Simulation summary

Q: What does PET-OMat-S (machine-learned potential) give for Sn3Si4Ge7 (R3m) (R3m order with 29% unlike pairs)?
A: The C44 is 32.60 GPa, the ν_H is 0.237, the H_V (empirical estimate) is 5.436 GPa, the speed of sound (longitudinal, polycrystalline) is 4.767 km s⁻¹, the isotropic aggregate V_S is 2.799 km s⁻¹ and the elastic-constant Debye temperature T_D is 315.0 K.

Q: What does PET-OMat-S (machine-learned potential) give for Co3 Cu1 Hf2 (No. 194)?
A: The C44 is 25.65 GPa, the ν_H is 0.372, the speed of sound (longitudinal, polycrystalline) is 4.284 km s⁻¹, the isotropic aggregate V_S is 1.935 km s⁻¹ and the elastic-constant Debye temperature T_D is 270.7 K.

Task: estimate the SevenNet-l3i5 (machine-learned potential) result for Co2 W1 Zn1 (No. 123) (remark: doubtful: it relaxed to a cell whose proportions differ from the given one's by over 8%).
Answer: C44 93.42 GPa, ν_H 0.370, speed of sound (longitudinal, polycrystalline) 5.667 km s⁻¹, isotropic aggregate V_S 2.575 km s⁻¹ and elastic-constant Debye temperature T_D 371.5 K

Q: What does MACE-MPA-0 (machine-learned potential) give for Ca1 P2 Rh1 Ti1 (No. 119)?
A: The C44 is 45.75 GPa, the ν_H is 0.260, the speed of sound (longitudinal, polycrystalline) is 5.354 km s⁻¹, the isotropic aggregate V_S is 3.051 km s⁻¹ and the elastic-constant Debye temperature T_D is 393.9 K.

Task: estimate the MACE-MPA-0 (machine-learned potential) result for O6 Os2 Sr1 (No. 193).
Answer: C44 19.42 GPa, ν_H 0.342, speed of sound (longitudinal, polycrystalline) 4.185 km s⁻¹, isotropic aggregate V_S 2.050 km s⁻¹ and elastic-constant Debye temperature T_D 278.8 K

Task: estimate the PET-OMAD-S (machine-learned potential) result for Sb4 Ta3 (No. 139).
Answer: C44 55.96 GPa, ν_H 0.289, speed of sound (longitudinal, polycrystalline) 3.996 km s⁻¹, isotropic aggregate V_S 2.177 km s⁻¹ and elastic-constant Debye temperature T_D 264.3 K

Q: What does PET-MAD-S 1.6 (machine-learned potential) give for Cd5 Hg3 Se6 Te2 (No. 160)?
A: The C44 is 11.87 GPa, the ν_H is 0.355, the speed of sound (longitudinal, polycrystalline) is 3.141 km s⁻¹, the isotropic aggregate V_S is 1.488 km s⁻¹ and the elastic-constant Debye temperature T_D is 159.2 K.

Task: estimate the PET-OMat-S (machine-learned potential) result for Al5 Cu1 Mn4 (No. 123).
Answer: C44 110.0 GPa, ν_H 0.261, speed of sound (longitudinal, polycrystalline) 6.784 km s⁻¹, isotropic aggregate V_S 3.859 km s⁻¹ and elastic-constant Debye temperature T_D 539.5 K

Task: estimate the PET-MAD-S 1.6 (machine-learned potential) result for Ag2 Cl6 K1 P1 (No. 146).
Answer: C44 1.73 GPa, ν_H 0.404, speed of sound (longitudinal, polycrystalline) 1.919 km s⁻¹, isotropic aggregate V_S 0.769 km s⁻¹ and elastic-constant Debye temperature T_D 85.44 K

Q: What does DFT (PBEsol) give for Cd2 O1 Se1 (No. 115)?
A: The C44 is 13.90 GPa, the ν_H is 0.408, the speed of sound (longitudinal, polycrystalline) is 3.729 km s⁻¹, the isotropic aggregate V_S is 1.471 km s⁻¹ and the elastic-constant Debye temperature T_D is 180.1 K.

Q: What does MACE-MPA-0 (machine-learned potential) give for Ag1 Co1 Nb4 W2 (No. 166)?
A: The C44 is 44.80 GPa, the ν_H is 0.381, the speed of sound (longitudinal, polycrystalline) is 4.693 km s⁻¹, the isotropic aggregate V_S is 2.055 km s⁻¹ and the elastic-constant Debye temperature T_D is 270.2 K.

Q: What does PET-MAD-S 1.6 (machine-learned potential) give for BaRa2In3Si3H3 (R3)?
A: The C44 is 27.53 GPa, the ν_H is 0.242, the speed of sound (longitudinal, polycrystalline) is 3.706 km s⁻¹, the isotropic aggregate V_S is 2.162 km s⁻¹ and the elastic-constant Debye temperature T_D is 244.5 K.

Task: estimate the PET-OMat-S (machine-learned potential) result for TiNi7 (P-6m2).
Answer: C44 59.79 GPa, ν_H 0.331, speed of sound (longitudinal, polycrystalline) 5.864 km s⁻¹, isotropic aggregate V_S 2.949 km s⁻¹ and elastic-constant Debye temperature T_D 439.9 K

Q: What does DFT (r2SCAN) give for Ca1 O6 P1 Pd1 (No. 149)?
A: The C44 is 52.30 GPa, the ν_H is 0.288, the speed of sound (longitudinal, polycrystalline) is 6.996 km s⁻¹, the isotropic aggregate V_S is 3.819 km s⁻¹ and the elastic-constant Debye temperature T_D is 563.4 K.

Task: estimate the PET-OMat-S (machine-learned potential) result for S5 Se2 Sn7 (No. 166).
Answer: C44 41.16 GPa, ν_H 0.303, speed of sound (longitudinal, polycrystalline) 4.010 km s⁻¹, isotropic aggregate V_S 2.130 km s⁻¹ and elastic-constant Debye temperature T_D 239.9 K

Q: What does optB88-vdW give for Pb (No. 139)?
A: The C44 is 13.71 GPa.

Q: What does DFT (r2SCAN) give for Cd3 Hg1 S3 Te1 (No. 156)?
A: The C44 is 12.38 GPa, the ν_H is 0.371, the speed of sound (longitudinal, polycrystalline) is 3.591 km s⁻¹, the isotropic aggregate V_S is 1.625 km s⁻¹ and the elastic-constant Debye temperature T_D is 179.8 K.

Task: estimate the EAM (force field) result for Ag5 Cu1 (No. 123).
Answer: C44 49.90 GPa, ν_H 0.364, speed of sound (longitudinal, polycrystalline) 3.886 km s⁻¹, isotropic aggregate V_S 1.796 km s⁻¹ and elastic-constant Debye temperature T_D 237.2 K

Task: estimate the PET-OMat-S (machine-learned potential) result for Cr1 Ni1 P1 Pt4 (No. 123).
Answer: C44 57.04 GPa, ν_H 0.337, speed of sound (longitudinal, polycrystalline) 4.322 km s⁻¹, isotropic aggregate V_S 2.143 km s⁻¹ and elastic-constant Debye temperature T_D 293.1 K

Task: estimate the PET-OMat-S (machine-learned potential) result for Rb1 S2 V1 (No. 166).
Answer: C44 31.32 GPa, ν_H 0.342, speed of sound (longitudinal, polycrystalline) 4.511 km s⁻¹, isotropic aggregate V_S 2.209 km s⁻¹ and elastic-constant Debye temperature T_D 263.5 K

Q: What does PET-OMat-S (machine-learned potential) give for Pb4 Se3 Sn1 Te2 (No. 166)?
A: The C44 is 35.03 GPa, the ν_H is 0.285, the speed of sound (longitudinal, polycrystalline) is 3.115 km s⁻¹, the isotropic aggregate V_S is 1.709 km s⁻¹ and the elastic-constant Debye temperature T_D is 179.3 K.

Q: What does SevenNet-0 (machine-learned potential) give for Al2 Ga3 P4 Sb1 (No. 160)?
A: The C44 is 20.33 GPa, the ν_H is 0.334, the H_V (empirical estimate) is 3.849 GPa, the speed of sound (longitudinal, polycrystalline) is 5.189 km s⁻¹, the isotropic aggregate V_S is 2.588 km s⁻¹ and the elastic-constant Debye temperature T_D is 307.6 K.

Q: What does SOGGA11 give for Mo1 Nb2 Ni1 (No. 225) (fixed Nb₂MoRu cell)?
A: The C44 is 52.03 GPa, the highest spin magnetic moment among all atomic sites is 0.000 Bohr magnetons, the ν_H is 0.376, the speed of sound (longitudinal, polycrystalline) is 5.117 km s⁻¹, the isotropic aggregate V_S is 2.284 km s⁻¹ and the elastic-constant Debye temperature T_D is 304.2 K.

Q: What does vdW-DF-cx give for face-centered cubic Pt?
A: The C44 is 90.39 GPa, the ν_H is 0.389, the speed of sound (longitudinal, polycrystalline) is 4.196 km s⁻¹, the isotropic aggregate V_S is 1.791 km s⁻¹ and the elastic-constant Debye temperature T_D is 243.7 K.
Experimentally, it has a C44 of 76.5 GPa (single crystal, 300 K), a Poisson's ratio of 0.377 (cast), a longitudinal speed of sound of 4.08 km/s (polycrystal), a transverse speed of sound of 1.67 km/s (298 K) and a Debye temperature of 240 K (low-temperature value).